Calculations on Nd2MnO4 in Fmmm, No. 69 with PBEsol yield a theoretical energy gap of 0.00 eV.
Calculations on cubic SrRuO3 in Pm-3m with r²SCAN yield an a of 3.947 Å, a ρ of 6.394 g cm⁻³ and an average nearest-neighbor distance ⟨d_NN⟩ of 2.137 Å. Measurements on SrRuO3 (orthorhombic perovskite, Pnma) find a density of 6518 kg/m³.
With SevenNet-0 (machine-learned potential), we obtain for CsTlPb2F6 in R3 (-1% biaxial strain in the (0001) plane) a volume of 22.5 Å^3/atom.
With HSE06@PBE, we obtain for MgZnSiO4 in C2/m, No. 12 a theoretical energy gap of 5.32 eV.
With rVV10, we obtain for GaP (gallium phosphide) in I4mm, No. 107 (at p = 1.5 GPa) a N(E_F) of 0.398 states/eV per atom and an average electron speed at the Fermi level of 7.817 10⁵ m/s.
With PBEsol, we obtain for a sheet of FeSe (-0.8% biaxial strain in its plane) (remark: doubtful) a lowest Γ-point phonon frequency excluding acoustic modes (imaginary reported as negative) of 145.2 cm^-1.
With PBEsol, we obtain for SiO2 (silica) in C2/c, No. 15 (under uniaxial strain of -3% in the [010] direction) a volume of 14.5 Å^3/atom. In experiments on unstrained SiO2 (C2/c), the volume is 17.22 Å³/atom (diffraction).
Calculations on Au (gold) with LDA yield a volume of 16.7 Å^3/atom. Experimentally, it has a volume of 16.88 Å³/atom (293 K, diffraction).
With PBE, we obtain for an isolated sheet of Fe2AsI (uniaxial ΔL/L_0 = -0.5% along the in-plane direction orthogonal to a shortest lattice vector) (remark: doubtful) a workfunction of 5.16 eV.
With PBEsol, we obtain for Zn4S3Se in P3m1 a lowest Γ-point phonon frequency excluding acoustic modes (imaginary reported as negative) of 47.29 cm^-1, an average electronic part of the relative permittivity of 6.375 and a polarization-averaged long-wavelength refractive index of 2.525.
With rVV10, we obtain for SnGeBi4S8 in C2/m, No. 12 a m_e* of 0.22 m0.
With MACE-MPA-0+D3(BJ) (machine-learned potential), we obtain for Zn2GeHfO6 in R3 a volume of 10.9 Å^3/atom.